DFT results

Hartree-Fock run on C10H12Br2CuN4O2 (P-1) finished: largest atomic spin magnetic moment = 0.892 μ_B
DFT (r2SCAN) run on CaK2Se2 (P-3m1), -0.8% biaxial strain in the (10-10) plane finished: cell volume per atom = 31.3 Å³ per atom
DFT-PBEsol run on NbPt3 (Pm-3m) (remark: without LO-TO splitting) finished: maximum zone-center phonon frequency (no LO-TO splitting) = 171 cm⁻¹
MGGAC run on C5H11NO2 (P21/c), at 2 GPa (remark: doubtful) finished: hole eff. mass (directional harmonic avg.) = 3.640 m₀
v2-sregTM run on Nd2Ru2Al2C (C2/m) finished: D(E) averaged from about 0.2 eV below to about 0.2 eV above E_F = 0.631 states/eV per atom, spin polarisation in the vicinity of the Fermi level = 7.74 %, largest atomic spin magnetic moment = 2.847 μ_B
DFT (r2SCAN) run on ZrAl3-type Pd3In, +1% biaxial strain in the (001) plane, other dimensions held (remark: doubtful: the average over energy may be far from the value at the Fermi level itself, and can even change the other way) finished: D(E) averaged from about 0.2 eV below to about 0.2 eV above E_F = 0.345 states/eV per atom
DFT-PBEsol run on hexagonal Rb2MnF6, spins alternating (0001) planes finished: largest atomic spin magnetic moment = 2.376 μ_B, energy relative to the FM-initialized state = 0.31 meV per Mn atom
DFT-PBEsol run on KZrS2 (R-3m) finished: C13 = 37.19 GPa, C33 = 108.3 GPa, C44 = 42.05 GPa, ν_VRH = 0.243, polycrystalline longitudinal sound velocity = 5.520 km/s, aggregate shear-wave velocity V_S = 3.217 km/s
hybrid DFT (HSE06) run on SrCu3Si4O12 (Im-3) (remark: doubtful: it includes the strain energy of another functional's geometry) finished: heat of formation = -2.12 eV per atom
DFT (r2SCAN) run on SrCaCu2Al6 (Amm2) finished: D(E) averaged from about 0.2 eV below to about 0.2 eV above E_F = 0.341 states/eV per atom
DD-RSH-CAM run on N (C2/m), at 1 GPa finished: theoretical min. direct gap = 14.78 eV; vs measured: N2 (Pa-3): optical gap 8.5 eV (film, 6 K, VUV absorption)
hybrid DFT (HSE06) run on Mg2NiAl (P6_3/mmc), -0.75% uniaxial strain along [1-100] finished: cell volume per atom = 16.6 Å³ per atom
hybrid DFT (HSE06) run on Tl2Al2SeS3 (C2/m) finished: theoretical min. direct gap = 3.003 eV
DFT (r2SCAN) run on HfTaSeTe3 (Pm), -1% biaxial strain in the (001) plane finished: D(E) averaged from about 0.2 eV below to about 0.2 eV above E_F = 0.440 states/eV per atom
MACE-MPA-0 (machine-learned potential) run on CeCuPO (R-3m) (remark: without LO-TO splitting) finished: maximum zone-center phonon frequency (no LO-TO splitting) = 353 cm⁻¹
DFT (r2SCAN) run on YGa5AlN7 (R3m) finished: cell volume per atom = 10.0 Å³ per atom
BEEF-vdW run on Ba4PtLi (C2/m) finished: cell volume per atom = 51.4 Å³ per atom
DFT (r2SCAN) run on SiO2 (P2_12_12_1), +1% biaxial strain in the (010) plane finished: a = 6.999 Å, length of lattice vector b = 7.124 Å, lattice parameter c = 7.067 Å, density = 2.265 g/cm^3, ⟨d_NN⟩ = 1.612 Å, minimum first-shell coordination distance d_min of Si = 1.612 Å; vs measured: unstrained SiO2 (amorphous, silica glass): density 2.21 g/cm³
DFT-PBEsol run on MnNi3Co2 (Amm2) finished: density = 9.201 g/cm^3, ⟨d_NN⟩ = 2.431 Å, a = 4.007 Å, length of lattice vector b = 2.431 Å, lattice parameter c = 12.93 Å, mean Ni-site bond distance (CN = 8) = 2.449 Å
DFT-PBEsol run on Cr3NiP4 (P-1) (remark: not the ground state) finished: heat of formation = -0.60 eV per atom
DFT (r2SCAN) run on BaSiN2O8 (C2/m) finished: heat of formation = -1.12 eV per atom
DFT (r2SCAN) run on TiCrNb2C4 (C2/m) finished: D(E) averaged from about 0.2 eV below to about 0.2 eV above E_F = 0.259 states/eV per atom, spin polarisation in the vicinity of the Fermi level = -13.09 %, largest atomic spin magnetic moment = 2.256 μ_B
GW (G0W0@HSE06) run on Hf3Br2Cl4 (P3m1) finished: theoretical band gap = 1.44 eV
r2SCAN+rVV10 run on Ti2TaV3C4 (P-3m1) finished: cell volume per atom = 11.5 Å³ per atom